Computed values

| Crystal | Space group | Case | Method | Remark | Result | experimental value |
|---|---|---|---|---|---|---|
| double perovskite WCrCa<sub>2</sub>O<sub>6</sub> | - | (0 1 0) slab, on: cation | r2SCAN+U | - | E<sub>ads</sub>(OH) on a metal or metalloid ion -2.27 eV | - |
| Rb2MgWO2(PO4)2 | P1 | - | r2SCAN | - | volume 14.6 Å³/atom | - |
| LaCoO<sub>3</sub> (lanthanum cobaltite) | C2/c | - | r2SCAN+U | - | volume 11.9 Å³/atom | volume 11.11 Å³/atom (diffraction) |
| 2H-tungsten disulfide | P6<sub>3</sub>/mmc | - | r2SCAN+rVV10 | - | density 7.57 g/cm^3; ΔE vs. competing phases -916 meV/atom; E<sub>coh</sub> per atom 5.77 eV/atom | density 7.6 g/cm³, cohesive energy 5.71 eV per atom (heats of formation) |
| NbTiN<sub>2</sub> | P6<sub>3</sub>/mmc | (20-21) slab | r2SCAN | - | surface energy per unit area 2.12 J m-2 | - |
| Zn<sub>3</sub>Sb<sub>2</sub> (trizinc diantimonide) | P4<sub>2</sub>/nmc | (1 0 1) slab | r2SCAN+rVV10 | - | E<sub>vac</sub> − E<sub>VBM</sub> 4.56 eV | - |
| Cu3AsS4 | Pmn21 | - | r2SCAN | - | density 4.52 g/cm^3; ΔE vs. competing phases 24 meV/atom; E<sub>coh</sub> per atom 3.58 eV/atom | density 4.4 g/cm³ (enargite, specific gravity) |
| monoclinic germanium arsenide | C2/m | scheme: MBD-FI, parts: layers | HSE06+TS (on r2SCAN+D4's structures) | - | exfoliation energy from HSE06 with the Tkatchenko–Scheffler correction 23.5 meV Å⁻² | - |
| Ni2RhB | Pnma | - | r2SCAN | - | bulk modulus B<sub>0</sub> 260 GPa | - |
| Al<sub>4</sub>Ta<sub>2</sub>Sc | I4/mmm | - | r2SCAN | - | mean energy for a set of vacant lattice sites 2.64 eV | - |
| wurtzite-stannite HgAg<sub>2</sub>GeS<sub>4</sub> | - | - | HSE06 | - | E<sub>form</sub> -0.32 eV/atom | - |
| YCo2B2 | I4/mmm | - | r2SCAN | - | density 6.46 g/cm^3; ΔE vs. competing phases -48 meV/atom; E<sub>coh</sub> per atom 5.72 eV/atom; electronic DOS g(E<sub>F</sub>) 0.30 per eV per atom | - |
| HfBa<sub>4</sub>O<sub>6</sub> | R-3c | - | r2SCAN+rVV10 | - | magnetic moment 0.00 μ_B/atom | - |
| VGa<sub>2</sub>O<sub>4</sub> | Imma | - | r2SCAN+U+rVV10 | - | density 5.82 g/cm^3; ΔE vs. competing phases 43 meV/atom; electronic DOS g(E<sub>F</sub>) 0.05 per eV per atom | - |
| Na<sub>2</sub>BSO<sub>4</sub>F<sub>3</sub> | P-1 | (1 0 1) slab | r2SCAN+rVV10 | - | surface energy per unit area 0.37 J m-2 | - |
| Ti<sub>4</sub>MgN<sub>5</sub> | Immm | neutral V<sub>N</sub> defect, in the nitrogen-rich limit | r2SCAN | - | defect formation energy 3.06 eV | - |
| Ir<sub>2</sub>Ti<sub>2</sub>Y | I4/mmm | (1 0 3) slab | r2SCAN | - | work function Φ 3.51 eV | - |
| MnNi2 | I41/amd | (114) surface | r2SCAN | - | surface energy per unit area 2.24 J m-2 | - |
| Cd<sub>3</sub>V<sub>2</sub>O<sub>8</sub> (cadmium orthovanadate) | Cmce | - | r2SCAN | - | bulk modulus B<sub>0</sub> 103 GPa | - |
| AuLiI<sub>4</sub> | P2<sub>1</sub>/c | - | r2SCAN+D4 | - | E<sub>form</sub> -0.51 eV/atom | - |
| Al<sub>2</sub>Rh<sub>2</sub>La | P4/nmm | (1 1 2) slab | the study of adsorption in HSE06+D4 (starting from r2SCAN's structures) | - | H adsorption energy (HSE06+D4) -1.02 eV; S adsorption energy (HSE06+D4) -2.47 eV; HSE06+D4 adsorption energy difference (H minus S) 1.44 eV | - |
| Cu (copper) | - | (1 1 1) slab | r2SCAN | - | work function Φ 4.87 eV | work function 4.86 eV (single crystal, (111) face, photoelectric) |
| B19 IrMo | Pmma | - | r2SCAN | - | volume 14.7 Å³/atom | volume 14.64 Å³/atom (diffraction) |
| C15 Ni<sub>2</sub>La | - | - | r2SCAN | - | density 8.71 g/cm^3; ΔE vs. competing phases 25 meV/atom; E<sub>coh</sub> per atom 4.66 eV/atom; electronic DOS g(E<sub>F</sub>) 0.50 per eV per atom | - |
| Ir<sub>7</sub>TiN<sub>16</sub> | P1 | - | r2SCAN | - | E<sub>form</sub> 0.18 eV/atom | - |
| Dy<sub>2</sub>O<sub>2</sub>CN<sub>2</sub> | P-3m1 | - | r2SCAN+rVV10 | 4f moments left out | magnetic moment 0.00 μ_B/atom | - |
| CuMgInTe3 | Cm | (201) surface | r2SCAN+rVV10 | may be polar | surface energy per unit area 0.50 J m-2 | - |
| HfCuGa | P63/mmc | - | r2SCAN | - | elongation of the equilibrium morphology 1; flatness of the Wulff polyhedron 1.22; Wulff-shape surface energy Σγ_hkl A<sub>hkl</sub>/ΣA_hkl 1.78 J m-2; formation energy of a 5 nm nanoparticle -0.196 eV/atom; sphericity of the equilibrium crystal shape 0.94 | - |
| TiSmO<sub>3</sub> | Pnma | - | HSE06 | - | density 6.85 g/cm^3; ΔE vs. competing phases -26 meV/atom | - |
| zincochromite (zinc chromite) | - | - | r2SCAN | - | volume 10.3 Å³/atom | volume 10.32 Å³/atom (298 K, diffraction) |
| Mo<sub>11</sub>Hf<sub>6</sub>RhO<sub>48</sub> | Cm | - | HSE06 | - | calculated E<sub>g</sub> 1.92 eV | - |
| Al<sub>5</sub>CoFe<sub>4</sub> | P4/mmm | (1 0 3) slab | r2SCAN | - | surface energy per unit area 2.36 J m-2 | - |